First-principles data

Ba$_2$SiGe$_3$ (space group Imm2) by PBEsol => N(E) within ~0.4 eV of E$_F$ 0.358 states/eV per atom, E$_{mix}$ (ref. BaGe$_2$ and BaSi$_2$, both I41/amd) 5.635 meV per atom
Ag2AlGaAs2I2 (space group C2), (100) surface, 6.1 Å film by PBEsol+D3 (remark: doubtful: it includes the strain energy of another functional's geometry) => surface formation energy 0.50 J/m2
TaWS$_4$ (space group P$\bar{6}$m2), neutral tungsten vacancy, 24-atom cell, from the pure elements by PBE+D3(BJ) => energy of formation 6.33 eV
MgY$_2$C$_2$ (space group P$\bar{6}$m2), (11$\bar{2}$0) facet, 7.5 Å film by LDA (remark: doubtful: it includes the strain energy of another functional's geometry) => surface formation energy 1.37 J/m2
Ti2NbTa2C5 (space group R3m), N substituting for C (next to 3 Nb and 3 Ta), 20% N by LDA (remark: doubtful: the average over energy may be far from the value at the Fermi level itself, and can even change the other way) => N(E) within ~0.4 eV of E$_F$ 0.326 states/eV per atom
In$_2$Al$_3$PAs$_4$ (space group Imm2) by PET-OMAD-S+D3(BJ) (machine-learned potential) => bulk modulus B 69 GPa
Ni$_2$Al$_5$ (space group R$\bar{3}$m) by PET-OMat-S (machine-learned potential) => heat of formation -0.27 eV per atom
Tl3AsSe2S (space group Cm), neutral Li interstitial, 28-atom cell by LDA => calculated largest gap near E$_F$ 0.617 eV, calculated electronic gap between occupied and empty levels 0.000 eV
Hf$_3$Mo$_2$WN$_6$ (space group P3) by MACE-MPA-0 (machine-learned potential) => cell volume per atom 11.5 Å3/atom
tetragonal zirconium oxysulfide, (1 0 0) facet, 5.4 Å film by r2SCAN => conduction band minimum below the vacuum level 3.93 eV
Hf$_3$S$_2$Se$_2$Te$_2$ (space group C2/m), 2D sheet, 2 layers by rev-vdW-DF2 => ⟨d$_{NN}$⟩ 2.651 Å, height difference Δz between the highest and lowest atoms 10.40 Å, mean interlayer d-spacing 6.640 Å
tetragonal SiS2 (space group I-42d) by PBE (remark: doubtful: it includes the strain energy of another functional's geometry) => heat of formation -0.64 eV per atom [experimental value: SiS2 (Ibam): formation enthalpy = -250 kJ/mol (298 K, thermochemical tables)]